C14H8Se2 in P2_1/c, no. 14, under 1.5 GPa
functional: HSE06+D3
computed energy gap: 3.08 eV

MgNb2O6 in P-31m, no. 162, lattice parameters set to MgV2O6 values
functional: GW (G0W0@r2SCAN)
computed energy gap: 4.81 eV
experimental value: unstrained MgNb2O6 (Pbcn): optical gap = 4.2 eV (single crystal, 15 K, optical absorption edge)